Calculated properties

Sr2CrHfO6 (space group Fm-3m) / PBEsol / volume 12 Å³/atom
hexagonal close-packed platinum / r2SCAN / volume 16 Å³/atom; vs observed: Pt (Fm-3m): volume = 15.08 Å³/atom (diffraction)
strontium subnitride (space group #166) / PET-OMAD-S (machine-learned potential) / volume 31 Å³/atom
Fe4PtNi3 (space group C2/m), +1% biaxial strain in the (001) plane / PET-OMat-S (machine-learned potential) / volume 12 Å³/atom
PdNb2S3Se3 (space group Cm), +1.6% uniaxial strain along [010] / vdW-DF2 / volume 24 Å³/atom
LaHg₂ (space group #191), (0001) in-plane biaxial strain of -3% / PBEsol / volume 25 Å³/atom; vs observed: unstrained LaHg2 (P6/mmm): volume = 25.83 Å³/atom (diffraction)
SnGeO4 (space group Cmmm), +1% uniaxial strain along [100] / CHGNet 0.3.0 (machine-learned potential) / volume 11 Å³/atom
ordered Hf₀.₅Ti₀.₅N (space group #59) / PBE / volume 11 Å³/atom
WC₂ (space group #180) / r2SCAN / volume 9 Å³/atom
ordered Ge₀.₅Si₀.₅O₂ (space group #5) / SevenNet-l3i5 (machine-learned potential) / volume 16 Å³/atom
ordered Hf₀.₅Ti₀.₅Si (space group #26), (001) in-plane biaxial strain of +1.5% / CHGNet 0.3.0 (machine-learned potential) / volume 16 Å³/atom
Mg₄Eu₂SmAl₇ (space group #71) / PBE+U / volume 23 Å³/atom
SrCaW2O8 (space group I-4), at 15 GPa / MACE-MPA-0 (machine-learned potential) / volume 12 Å³/atom
tetragonal lanthanum vanadate / PET-OMat-S (machine-learned potential) / volume 16 Å³/atom; vs observed: LaVO4 (P21/c): volume = 13.91 Å³/atom (diffraction)
FeNi2Te4 (space group Fd-3m) / PBEsol / volume 21 Å³/atom
ordered Zr₀.₂₅Ti₀.₇₅O₂ (space group #21), -1.6% [001] uniaxial strain / GFN1-xTB (tight binding) / volume 11 Å³/atom
GST124 (space group #119) / LDA / volume 31 Å³/atom
ScInO3 (space group R3c) / PBE / volume 13 Å³/atom
La2Mn3Ir3Ge4 (space group P2/m), +1.5% biaxial strain in the (001) plane / MACE-MPA-0 (machine-learned potential) / volume 18 Å³/atom
Ti2AgN2 (space group P4mm), at 10 GPa / PBE / volume 14 Å³/atom
cadmium phosphide (space group #224) / PBE / volume 24 Å³/atom; vs observed: volume = 22.25 Å³/atom (diffraction)
Sr₂RuSnO₆ (space group #87), +3% [110] uniaxial strain / PBEsol / volume 13 Å³/atom
K₆ZnS₄ (space group #186) / PET-OMat-S (machine-learned potential) / volume 30 Å³/atom
B1 yttrium antimonide / optB86b-vdW / volume 29 Å³/atom; vs observed: volume = 29.28 Å³/atom (diffraction)